Within GGA-PBEsol, Ag4CuNiSn2 (Pm) (-1.2% biaxial strain in the (010) plane) is found to have a DOS within ~0.2 eV of E_F of 0.367 states/eV per atom, an energy difference ΔE with respect to the unstrained lattice of 2.429 meV atom⁻¹ and a direction-averaged in-plane stress σ_ip (positive for tension) of -1.830 GPa.
LaAgZn (P-6m2) was studied in RPBE, where its volume per atom equals 24.9 A^3/atom.
Within LDA, GeBi2Sb2Te7 (P-3m1) is found to have a bulk modulus of 44 GPa.
Within HSE03, antiperovskite Ca3PbO (at a pressure of 3 GPa) is found to have a theoretical E_gap of 0.16 eV.
A two-dimensional crystal of germanium monoselenide (in-plane strain: -3%, biaxial) was studied in GGA-PBE, where its EA equals 3.40 eV.
Ca6SiGeO2 (Imm2) was studied in GGA-PBE, where its theoretical E_gap equals 0.15 eV. Measurements on Ca6SiGeO2 (alloy, Pnma) find a band gap of 0.84 eV (diffuse reflectance).
Mg2ZnO3 (P3m1) (-2.4% biaxial strain parallel to (0001), zero out-of-plane strain) was studied in GGA-PBEsol, where its electron band mass equals 0.30 m0.
Within LDA, Al3B5As8 (Pm) (at a pressure of 4 GPa) is found to have a volume per atom of 15.6 A^3/atom.
Within GGA-PBEsol, SiO2 (C2/c) (-2.25% uniaxial strain along [100], other dimensions held) is found to have an electron band mass of 0.54 m0. In experiments on SiO2 (amorphous), the electron mass is 0.5 m_e (film, tunnelling effective mass, thermally grown thin oxide, Fowler-Nordheim tunnelling).
AgLiS (Cmcm) (+2% biaxial strain parallel to (010), zero out-of-plane strain) was studied in HSE06@PBE, where its theoretical minimum direct band gap equals 3.124 eV.
Within r²SCAN, Ir5Ni3Ge4 (Pmm2) is found to have a DOS within ~0.4 eV of E_F of 0.543 states/eV per atom.
Within GGA-PBEsol, Na4CuTl3 (P-4m2) (remark: without LO-TO splitting) is found to have a highest-frequency Γ mode without LO–TO splitting of 209 cm-1.
Nowotny–Juza lithium zinc phosphide (at the lattice parameters of LiZnAs) was studied in LDA, where its Hill-averaged shear modulus G_H equals 45.51 GPa, its E_Hill equals 103.2 GPa, its elastic constant C11 equals 107.2 GPa, its elastic constant C12 equals 16.97 GPa and its elastic constant C44 equals 45.78 GPa.
Within GGA-PBEsol, Ga2AlPAs2 (P3m1) ((11-20) plane strained biaxially by +0.75%) is found to have a volume per atom of 22.1 A^3/atom.
Cd3Hf2SnO9 (P3m1) was studied in GGA-PBEsol, where its mass per unit volume equals 7.784 g cm⁻³, its average distance from each atom to its closest neighbor equals 2.069 Å, its a-axis lattice constant equals 5.684 Å, its c equals 7.296 Å and its ⟨d⟩ from the Cd site to its 3 NNs equals 2.329 Å.
SiSn (Imm2) was studied in revPBE (remark: doubtful), where its DOS within ~0.2 eV of E_F equals 0.055 states/eV per atom.